HfTa2Te6 (C2/m) by rev-vdW-DF2 -> atomic volume 27.6 Å^3/atom
Ga$_{2}$MnTi (I4/mmm) by r²SCAN -> atomic volume 14.9 Å^3/atom
Zr$_{3}$ScN$_{4}$ (Pm$\bar{3}$m) by GGA-PBEsol -> atomic volume 11.6 Å^3/atom
Pd$_{72}$MnSi$_{23}$ (P1) by GGA-PBEsol -> atomic volume 14.2 Å^3/atom
Hf$_{8}$N$_{7}$ (Fm$\bar{3}$m), no spin by r²SCAN -> atomic volume 12.3 Å^3/atom
MoGaO$_{4}$ (C2/m) by r²SCAN+U+rVV10 -> atomic volume 10.3 Å^3/atom
InZnAgTe$_{3}$ (Cm) by HSE06+D3 -> atomic volume 30.6 Å^3/atom
In$_{2}$Te$_{2}$S (Imm2) by r²SCAN -> atomic volume 34.1 Å^3/atom
hemimorphite (Zn$_{4}$Si$_{2}$O$_{7}$(OH)$_{2}$·H$_{2}$O) by r²SCAN+rVV10 -> atomic volume 11.4 Å^3/atom; vs experiment: volume = 11.48 Å³/atom (diffraction)
koutekite (Cu$_{5}$As$_{2}$) by r²SCAN -> atomic volume 13.4 Å^3/atom; vs experiment: volume = 13.57 Å³/atom (diffraction)
CaMgZn (Amm2) by r²SCAN -> atomic volume 23.6 Å^3/atom
Al$_{8}$Cr$_{4}$La (I4/mmm) by r²SCAN -> atomic volume 16.9 Å^3/atom